First-principles data

SiSeS in P21/c by G0W0 with spin-orbit coupling => theoretical E_gap 4.19 eV
(111) orthorhombic CsKTe3 surface in Cmc21 by r2SCAN => surface energy γ 0.16 J/m^2
orthorhombic Rb3CoI5 in Pnma by r2SCAN+U+rVV10 => maximum on-site magnetic moment 2.57 μ_B, magnetization 0.00 T, energy of the lowest non-ferromagnetic order relative to the ferromagnetic state -2 meV per magnetic atom
B1 barium monoxide by r2SCAN => calculated density 5.97 g/cm³, formation energy with respect to competing phases -514 meV/atom, cohesive energy (E_coh) 5.19 eV/atom [experiment: density 5.992 g/cm³, cohesive energy 5.04 eV per atom (with the zero-point motion left in, extrapolated to 0 K, from enthalpies of formation and atomisation)]
Na3OI in Pm-3m by r2SCAN => incompressibility 34 GPa
rhombohedral Ge2Se3 in R-3m by optB86b-vdW => total magnetic moment per atom 0.00 μ_B/atom
rhombohedral K2LiAlH6 in R-3m by r2SCAN => incompressibility 28 GPa
monoclinic Bi2FeO6 in C2 by r2SCAN => total magnetic moment per atom 0.00 μ_B/atom
orthorhombic K2SeO4 (potassium selenate) in Pnma by diffusion Monte Carlo on cohesion (with LDA's fixed nodes) => cohesive energy E_coh from diffusion quantum Monte Carlo 3.77 eV/atom
FeV2O6 in C2/c by r2SCAN+U => formation enthalpy -2.19 eV/atom [experiment: FeV2O6 (phase not stated): formation enthalpy -1899 kJ/mol (298 K)]
Sr3CaS4 in Cmmm by AFQMC on cohesion (with the RPA's size correction) => cohesive energy from auxiliary-field quantum Monte Carlo 4.832 eV/atom, ratio of the correlation contribution to the total cohesive energy 27 %
orthorhombic Au2TiAl in Pmmn by r2SCAN => cell volume per atom 16.5 A^3/atom